Calculated properties

formula; space group; system; method; remark; theoretical minimum direct band gap [eV]; expt.
monoclinic Sn₅Ge₇; C2; biaxially strained by +3% in the (010) plane; DFT-HSE06; -; 0.305; -
monoclinic HfSi₅N₈; Pm; biaxially strained by +3.6% in the (001) plane; DFT-PBEsol; -; 3.036; -
BaPbSn2O6; P4/mmm; at 10 GPa; DFT-PBE; -; 2.579; -
monoclinic Al₈P₃As₅; Pm; -2.4% uniaxial strain parallel to [001]; DFT-PBEsol; -; 1.169; -
rhombohedral Al₂PSb; R3m; -3% uniaxial strain parallel to [0001]; HSE06@PBE; -; 1.014; -
ilmenite-type MnSnO3; R-3; -; DFT-PBEsol; doubtful: the gap is so narrow that the bands may be crossed or inverted; 0.077; -
α-MgH₂; P4₂/mnm; at 4 GPa; PBE0; -; 6.682; -
2H-ZnS; -; -; WC; -; 2.054; band gap = 3.91 eV (2H, 2 K, gap at Gamma)
trigonal GaAl₂N₃; P3m1; -; HSE06@PBE; -; 4.075; GaAl2N3 (alloy, P63mc): band gap = 4.87 eV (film, optical transmittance and reflectance)
monoclinic Li₆F₅Br; P2/m; -; DFT (LDA); -; 2.811; -
cubic AlSb; F4̄3m; biaxially strained by -1.5% in the (001) plane; DFT (LDA); -; 1.579; unstrained AlSb (F-43m): smallest direct gap = 2.27 eV (300 K)
epsilon-FeSi; P213; -; SCAN; -; 0.430; smallest direct gap = 0.07 eV (cubic FeSi (B20), single crystal, 7 K, spectroscopic ellipsometry)